Computed values

compound & symmetry & system & method & remark & result & expt. \\
\hline
ordered In$_{0.5}$Al$_{0.5}$N & P3m1, #156 & Zn$_{Al}$ defect (site 2 of 2), 1 of 8 replaced & SevenNet-l3i5 (machine-learned potential) & - & substitution energy 3.2 eV & - \\
TiVZn6 & P4/mmm & neutral Zn vacancy (next to 2 Ti, 2 V and 8 Zn), 32-atom cell & PBE & doubtful & DOS within ~0.4 eV of E$_{F}$ 0.652 states/eV per atom; spin polarization around the Fermi energy 0.55 %; M$_{tot}$ per cell 1.573 μB; maximum atom-resolved spin moment 1.420 μB & - \\
FeCoNi4B6 & Cm & - & PBE & - & volume per atom 8 Å³/atom & - \\
Al3GaP2As2 & Fmm2 & - & PBE & - & E$_{mix}$ (ref. Al$_{2}$PAs and Ga$_{2}$PAs, both P$\bar{4}$m2) 2.425 meV/atom & - \\
Sn2Si5Ge & P3m1 & - & GFN1-xTB (tight binding) & - & polycrystalline shear modulus in the Voigt-Reuss-Hill approximation 27.74 GPa; isotropic Young's modulus in the Voigt–Reuss–Hill (VRH) scheme 73.14 GPa; c$_{11}$ 99.77 GPa; c$_{12}$ 49.20 GPa; c$_{13}$ 42.42 GPa; c$_{33}$ 140.3 GPa & - \\
HfSSe & P-3m1 & - & HSE06 & - & calculated max. energy gap near E$_{F}$ 1.448 eV; calculated E$_{gap}$ (HOMO-LUMO) 1.448 eV & - \\
Hf$_{3}$NbC$_{4}$ & R$\bar{3}$m, #166 & - & r2SCAN & - & DOS within ~0.4 eV of E$_{F}$ 0.211 states/eV per atom & - \\
Pb4Hf3ZrS12 & Pm & - & PET-OMAD-S+D3(BJ) (machine-learned potential) & - & bulk modulus B 39 GPa & - \\
KBBF (KBe$_{2}$BO$_{3}$F$_{2}$) & - & V$_{K}^{×}$ defect, 36-site supercell, all Δμ = 0 relative to the elemental phases & MACE-MPA-0+D3(BJ) (machine-learned potential) & - & formation enthalpy 4.9 eV & - \\
Ta (tantalum metal) & Im$\bar{3}$m, #229 & Sc$_{Ta}$ defect, 1 of 32 replaced & PBE & doubtful: it includes the strain energy of another functional's geometry & substitution energy 0.9 eV & - \\
Ge$_{2}$ZrTiO$_{8}$ & I$\bar{4}$, #82 & - & PBEsol & doubtful & harmonic average of the effective mass of holes over crystal directions 1.530 m_0 & - \\
anti-CdI2-type argentous oxide & - & - & LDA & - & DOS within ~0.4 eV of E$_{F}$ 0.509 states/eV per atom & - \\
Ga4Te2SeS & Pm & - & PBE & - & calculated energy gap 0.5 eV & - \\
MoRuSi$_{2}$ & Pmm2, #25 & - & LAK & - & DOS within ~0.4 eV of E$_{F}$ 0.358 states/eV per atom & - \\
CdGe$_{2}$I$_{6}$ & P$\bar{3}$m1, #164 & In$_{Ge}$ defect, 1 of 8 replaced & PBEsol & doubtful: the moment doesn't fit the electron count, so bands are partly filled on this k-mesh & M$_{tot}$ per cell 0.553 μB; maximum atom-resolved spin moment 0.114 μB & - \\
NiBr$_{2}$ (nickel dibromide) & R$\bar{3}$m, #166 & - & LDA (VWN) & - & maximum atom-resolved spin moment 1.339 μB & ordered moment 2 μB (for Ni) \\
ZrSnN$_{2}$Cl$_{2}$ & C2/m, #12 & - & HSE06@PBE & - & calculated energy gap 2.5 eV & - \\
Se (elemental selenium) & P3$_{1}$21, #152 & O$_{i}^{×}$ defect, 27-atom simulation cell & HSE06@PBE & - & calculated max. energy gap near E$_{F}$ 1.094 eV; calculated E$_{gap}$ (HOMO-LUMO) 1.094 eV & undoped Se (hexagonal (grey, metallic), P3121): band gap 1.79 eV (300 K) \\
Hf3ZrSe8 & C2/m & sheet, 1 layer & optB88-vdW & - & ionization energy 5.9 eV & - \\
VOCl & Pmmn & sheet, 2 layers & PBE+D3(BJ) & - & average nearest-neighbor distance 2.081 Å & - \\
MnFeP$_{2}$S$_{6}$ & C2, #5 & two-dimensional structure, number of layers: 1 & rev-vdW-DF2 & - & average nearest-neighbor distance 2.143 Å; thickness t measured between outermost atomic centres 3.155 Å; lattice parameter along the a axis 5.912 Å & - \\
W$_{2}$MoS$_{3}$Se$_{3}$ & Cm, #8 & two-dimensional structure, number of layers: 1 & r2SCAN+D3(BJ) & doubtful & electron affinity χ 3.8 eV & - \\
(100) In$_{2}$GaP$_{2}$As surface & Imm2, #44 & 6.2 Å thick & PBE & - & ionization energy 5.2 eV & - \\
IrCu2Al3 & Cmmm & - & PBEsol & - & DOS within ~0.4 eV of E$_{F}$ 0.251 states/eV per atom & - \\